DFT results

[GFN1-xTB (tight binding)] Mo3TiSe8 (space group Pmm2, No. 25): mean atomic volume = 20.1 Å³ per atom
[DFT-r2SCAN] NiPt (space group P-6m2, No. 187), +3.6% uniaxial strain along [0001], other dimensions held (remark: doubtful): ΔE vs. the undeformed cell = 18.75 meV per atom
[DFT-PBE] Ga2AlN3 (space group Cm, No. 8): a-axis lattice constant = 11.73 angstrom, lattice constant b = 3.187 angstrom, lattice parameter c = 7.568 angstrom, crystallographic density Dx = 5.068 g/cc, average nearest-neighbor distance = 1.931 angstrom, β angle of the conventional unit cell = 105.1 °
[PET-OMAD-S (machine-learned potential)] alpha-tin (space group Fd-3m, No. 227), -0.8% uniaxial strain along [001]: ΔE vs. the undeformed cell = 0.254 meV per atom, uniaxial normal stress (compression negative) = -0.283 GPa
[DFT-PBEsol] RuCu2Al6 (space group Fmmm): a-axis lattice constant = 5.725 angstrom, lattice constant b = 5.737 angstrom, lattice parameter c = 17.63 angstrom, crystallographic density Dx = 4.475 g/cc, average nearest-neighbor distance = 2.490 angstrom
[PET-MAD-S 1.6 (machine-learned potential)] ordered CaMo0.5W0.5O4 (space group I-4, No. 82): mean atomic volume = 13.0 Å³ per atom
[HSE06@PBE] HfO2 (space group P42/nmc), -3.6% biaxial strain in the (100) plane: calculated direct band gap = 6.248 eV [measured: unstrained HfO2 (phase not stated): smallest direct gap = 5.9 eV]
[DFT-PBEsol] ordered HfGe0.5Sn0.5 (space group R3m, No. 160): calculated band gap = 0.00 eV
[DFT (LDA)] ordered CoGe0.5Si0.5 (space group P21/m, No. 11): magnetic moment per atom = 0.02 μB/atom
[DFT-PBEsol] CrTiCN (space group Cm, No. 8), +2.4% biaxial strain in the (001) plane, other dimensions held: average nearest-neighbor distance = 2.087 angstrom, minimum first-shell coordination distance d_min of Ti = 2.116 angstrom, maximum distance from Ti to its first-shell neighbors = 2.143 angstrom
[r²SCAN+D3(BJ)] ordered Sn0.5Si0.5O2 (space group P21, No. 4) (remark: doubtful: it includes the strain energy of another functional's geometry): E_form = -2.31 eV per atom
[PBEsol+D3] indium monotelluride (space group P63/mmc, No. 194): calculated band gap = 0.23 eV [measured: InTe (P63/mmc): band gap = 2.1 eV (film, 1 layer, scanning tunnelling spectroscopy)]
[DFT-PBEsol] Na3Li3CdBr8 (space group C2/m, No. 12), +1.5% biaxial strain in the (100) plane, other dimensions held (remark: doubtful): hole effective mass mh* harmonically averaged over directions = 1.469 m0
[DFT-PBE] Mg5Zn3S7Se (space group P3m1): mean atomic volume = 22.4 Å³ per atom
[vdW-DF-C09] Pb2Pd (space group I4/mmm, No. 139) (remark: doubtful: differences from other cells or methods may come from unequal k-meshes, smearings or other settings): lowest ω_opt(Γ) (< 0 if imaginary) = 52.49 1/cm
[GFN1-xTB (tight binding)] ordered InP0.25As0.75 (space group Pmm2, No. 25), +3.6% biaxial strain in the (001) plane, other dimensions held (remark: without LO-TO splitting): maximum zone-center phonon frequency (no LO-TO splitting) = 292 1/cm
[LAK] bulk Janus 3R-MoSSe (remark: doubtful: it includes the strain energy of another functional's geometry): E_form = -0.79 eV per atom
[GW (G₀W₀@PBE)] Zr2Fe2AsI (space group R3m, No. 160): calculated band gap = 0.25 eV
[PET-OMat-S (machine-learned potential)] MnZnS2 (space group Cm, No. 8), -0.75% biaxial strain in the (010) plane: ΔE vs. the undeformed cell = 0.829 meV per atom, average in-plane stress (tensile positive) = -0.822 GPa
[optB86b-vdW] ordered KLi4Ta0.5Nb0.5O5 (space group P1, No. 1), +1.6% biaxial strain in the (010) plane: calculated direct band gap = 4.199 eV
[MACE-MPA-0 (machine-learned potential)] IrNiSi4 (space group R-3m): elastic stiffness constant C44 = 38.98 GPa
[DFT (LDA)] AuInBr4 (space group C2/m): mean atomic volume = 26.9 Å³ per atom
[r²SCAN+rVV10] SnS (space group P4/nmm): lowest ω_opt(Γ) (< 0 if imaginary) = 64.20 1/cm
[DFT-PBEsol] B3P2As (space group Cmc21, No. 36) (remark: doubtful): εs = 9.6